Simulation summary

NaCuS (space group F$\bar{4}$3m, cubic) / PBEsol+D3(BJ) (remark: without LO-TO splitting) / highest optical phonon frequency at Γ: 328 cm⁻¹
1T-PdSe$_2$ (space group P$\bar{3}$m1, trigonal) / r2SCAN+D3(BJ) (remark: without LO-TO splitting) / highest optical phonon frequency at Γ: 232 cm⁻¹; vs observed: PdSe2 (orthorhombic puckered pentagonal layered, Pbca): highest zone-centre phonon = 271.5 cm⁻¹ (300 K, Raman)
GaB$_3$N$_3$As (space group P3m1, trigonal) / HSE06 (remark: without LO-TO splitting) / highest optical phonon frequency at Γ: 1127 cm⁻¹
AuCd (space group R$\bar{3}$m, rhombohedral) / PBEsol (remark: without LO-TO splitting) / highest optical phonon frequency at Γ: 157 cm⁻¹
SnBi2Se2Te2 (space group R3m), +1.6% biaxial strain in the (0001) plane, other dimensions held / GFN1-xTB (tight binding) (remark: without LO-TO splitting) / highest optical phonon frequency at Γ: 197 cm⁻¹
CdGa$_2$SiN$_4$ (space group I$\bar{4}$2m, tetragonal), at 10 GPa / PET-MAD-S 1.6 (machine-learned potential) (remark: without LO-TO splitting) / highest optical phonon frequency at Γ: 871 cm⁻¹
YMgZnAl (space group F$\bar{4}$3m, cubic), at 1.5 GPa / PBEsol (remark: without LO-TO splitting) / highest optical phonon frequency at Γ: 273 cm⁻¹
SnPbGe4S2Te4 (space group Cm) / PBEsol (remark: without LO-TO splitting) / highest optical phonon frequency at Γ: 205 cm⁻¹